Ba2ScTaO6 in P4/mmm, no. 123 was studied in MACE-MPA-0 (machine-learned potential), where its incompressibility equals 147 GPa.

Within DFT-r2SCAN, NaCl-type CdS (ε_biax = +3% in the (001) plane) is found to have a computed smallest direct gap of 2.001 eV. When unstrained CdS (P63mc) is measured, the band gap is 2.58 eV (at 1.3 K).